MEAM (force field) gives Mn3CoNi12 (P4/mmm) a V/N of 11.2 Å³/atom.
DFT (r2SCAN) gives Cu2HgSnSTe3 (Cm) (+2% uniaxial strain along [010]) a V/N of 28.1 Å³/atom.
DFT (PBEsol) predicts that RuPtAl (Cmcm) has a V/N of 14.0 Å³/atom.
SCAN+rVV10 gives Pb2HgS2Cl2 (#12) a V/N of 28.3 Å³/atom.
r²SCAN+D3(BJ) predicts that OsO4 (I-42m) (at 1 GPa) has a V/N of 14.5 Å³/atom. As measured, OsO4 (C2) at ambient pressure has a volume of 16.43 Å³/atom (diffraction).
hybrid DFT (HSE06) gives Ag7Zn3 (#12) (-2% isotropic strain within the (001) plane) a V/N of 16.6 Å³/atom.
HSE12s gives Ti8Ru3Ag (#123) a V/N of 15.6 Å³/atom.
DFT (r2SCAN) gives Cs3AsS4 (I-43m) a V/N of 36.9 Å³/atom.
DFT (PBEsol) predicts that Ga3AlAs3Sb (#160) (-1.2% isotropic strain within the (0001) plane) has a V/N of 23.8 Å³/atom.
rev-vdW-DF2 gives Pb3Be2S5 (#160) a V/N of 22.1 Å³/atom.
PET-OMat-S (machine-learned potential) predicts that CrCoFe6Pt2Ni6 (Cm) has a V/N of 12.0 Å³/atom.
DFT (r2SCAN) predicts that Al4GaN4As (#119) (uniaxial [001] strain of -1.5%) has a V/N of 12.4 Å³/atom.
DFT (PBEsol) gives NdTeF (P4/nmm) a V/N of 21.5 Å³/atom.
DFT-LDA predicts that seleninyl difluoride (#11) has a V/N of 14.1 Å³/atom. Measurements on SeOF2 (Pca21) find a volume of 16.44 Å³/atom (diffraction).
Tersoff (force field) predicts that germanium (#96) has a V/N of 21.8 Å³/atom. Experimentally, it has a volume of 20.45 Å³/atom (diffraction).
PET-OMat-S (machine-learned potential) gives NaPuCO5 (#194) (+3.6% isotropic strain within the (11-20) plane) a V/N of 14.4 Å³/atom.
r²SCAN+D3(BJ) predicts that SiClF3 (Cmc21) (at 4 GPa) has a V/N of 14.4 Å³/atom.
PET-OMAD-S (machine-learned potential) gives PdAu (#166) (-3% isotropic strain within the (11-20) plane) a V/N of 15.4 Å³/atom.
DFT (PBEsol) gives ScCrW4 (Cm) (at 1.5 GPa) a V/N of 15.4 Å³/atom.
HISS gives RuCu3Al3 (#160) a V/N of 13.6 Å³/atom.
DFT (r2SCAN) predicts that copper(II) hexafluorotitanate (#163) has a V/N of 11.9 Å³/atom.
DFT (r2SCAN) gives PuGe2 (#191) (remark: not the ground state; doubtful: the cell isn't fully relaxed) a V/N of 21.2 Å³/atom. In experiments on PuGe2 (I41/amd), the volume is 19.36 Å³/atom (diffraction).
PBE+U predicts that NaSrFe2F7 (#74) has a V/N of 14.3 Å³/atom.
PET-OMat-S (machine-learned potential) gives HfPd2NiGe2 (P-4m2) a V/N of 16.5 Å³/atom.